DFT results

compound; symmetry; theory; mean lattice thermal conductivity at 300 K [W/(m K)]; lattice thermal conductivity across the c axis at 300 K [W/(m K)]; lattice thermal conductivity along the c axis at 300 K [W/(m K)]; mean lattice thermal conductivity at 300 K with a single isotope of each element [W/(m K)]; experimental value
SrO; P63/mmc; GGA-PBEsol; 8.058; 7.682; 8.810; 8.082; SrO (Fm-3m): thermal conductivity 10 W/(m K) (300 K), thermal conductivity 12 W/(m K) (300 K)
hexagonal silver aluminum oxide AgAlO₂; P6₃/mmc, no. 194; PET-OMAD-S (machine-learned potential); 39.09; 42.69; 31.90; 39.56; -